## Ge2N2O in Cmc21
r2SCANh results
calculated lowest direct band-gap energy E_dir: 4.346 eV

## GeBi2Sb2Te7 in P3m1
AM05 results
remark: doubtful: it includes the strain energy of another functional's geometry
enthalpy of formation: -0.15 eV/atom

## B2 WMo in Pm-3m
PET-MAD-S 1.6 (machine-learned potential) results
remark: without LO-TO splitting
highest phonon wavenumber at q = 0 (without LO–TO splitting): 178 1/cm

## NbMoN2 in Imm2
LDA results
mean density of states in a window of roughly ±0.2 eV centred on EF: 0.368 states/eV per atom

## K2NiAs2 in Cmcm, ε_biax = +2.4% in the (100) plane
LDA results
atomic volume: 25.1 Å3/atom
lab value: unstrained K2NiAs2 (Cmcm): volume = 26.32 Å³/atom (diffraction)

## NiCu3Al3 in Cm, -2.25% uniaxial deformation along [010], cell otherwise fixed
LDA results
mean density of states in a window of roughly ±0.2 eV centred on EF: 0.239 states/eV per atom

## Sc4AlGaN6 in C2, using the Sc4AlInN6 cell parameters
PBE results
calculated band-gap energy: 0.84 eV

## ordered Cd3As1.5Sb0.5 in R-3m
PBE results
remark: doubtful: it includes the strain energy of another functional's geometry
enthalpy of formation: 0.10 eV/atom

## Fe4SnGe7 in Amm2, +1% biaxial strain in the (100) plane
PBEsol results
distance from Sn to its farthest first-shell neighbor: 3.193 Å
εzz (z normal to the (100) plane): -0.502 %

## BaCa2Ti3O9 in Cmmm
PBE results
atomic volume: 12.2 Å3/atom

## AuCoAsO4 in P21/c
r2SCAN results
net magnetic moment μ: 0.00 μ_B/atom

## Li5AgO2S in P4/mmm
PBEsol results
bulk modulus: 57 GPa

## Cs3Bi in P63/mmc
r2SCAN+D4 results
remark: doubtful
mean density of states in a window of roughly ±0.2 eV centred on EF: 0.183 states/eV per atom

## MnO in R-3m, ε_biax = -1.5% in the (0001) plane
rigid-ion Morse (force field) results
atomic volume: 10.7 Å3/atom
lab value: unstrained MnO (Fm-3m): volume = 10.98 Å³/atom (diffraction)

## Ge2SiN4 in Cc, (010) biaxial strain, ε∥ = -4.5%, ε⊥ = 0
optB86b-vdW results
reciprocal of the direction-averaged inverse hole effective mass: 1.216 m0

## Co2Pt2GaGe in P-6m2, using the Co2Pt2SiGe cell parameters
PBEsol results
mean density of states in a window of roughly ±0.2 eV centred on EF: 0.847 states/eV per atom
spin polarisation near the Fermi level: -44.73 %
highest spin moment of any atom: 0.843 Bohr magnetons